First-principles data

Compound; Symmetry; Functional; Formation energy per atom [eV/atom]; experiment
CaIO6Tl; P312; PBEsol+D3; -1.14; -
hexagonal PtSn; -; PBEsol; -0.60; formation enthalpy -117 kJ/mol (give or take 0.022, at 298 K, by direct calorimetry)